At the r2SCAN+SOC level, Na₂ZnGeCl₆ [R3, rhombohedral] (remark: doubtful) shows a direction-averaged hole mass mh (harmonic mean) of 4.700 m₀.
At the DFT-PBEsol level, Pb3ZnSTe3 [R3m] shows an effective mass of electrons of 0.84 m₀.
At the optB88-vdW level, HfPtS2Se2 [C2/m] shows a formation energy per atom of -1.0 eV/atom.
At the DFT (LDA) level, BaMgPd₂Zn₂ [P3̄m1, trigonal] shows a wavenumber of the lowest-lying optical phonon at the Brillouin zone centre (negative if imaginary) of 64.79 cm⁻¹.
At the optB88-vdW level, beta-TaNO [P21/c] shows a cell volume per atom of 11 Å³ per atom. Measurements on it find a volume of 10.66 Å³/atom (diffraction).
According to HSEsol, In₅NP₂As₂ [R3m, rhombohedral] (P = 1 GPa) has a cell volume per atom of 24 Å³ per atom.
At the BEEF-vdW level, MgSc2CSb [P4/mmm] shows a wavenumber of the lowest-lying optical phonon at the Brillouin zone centre (negative if imaginary) of 127.4 cm⁻¹.
According to DFT-HSE06, TiNi₂Si [Fm3̄m, cubic] has a formation energy per atom of -0.7 eV/atom.
According to DFT-PBEsol, BaIrF6 [R-3m] (-0.75% biaxial strain in the (11-20) plane) (remark: without LO-TO splitting) has a highest optical phonon frequency at Γ of 615 cm⁻¹.
At the GAM level, HgZnSn₂Sb₄ [I4̄, tetragonal] shows a B0 of 31 GPa.
At the vdW-DF-C09 level, MgHgS₂ [R3̄m, rhombohedral] shows a cell volume per atom of 24 Å³ per atom.
At the DD-RSH-CAM level, In5P3As2 [C2] shows a calculated electronic band gap of 0.9 eV. Measurements on In5P3As2 (alloy, F-43m) find a band gap of 0.93 eV (film, 4 K, photoluminescence).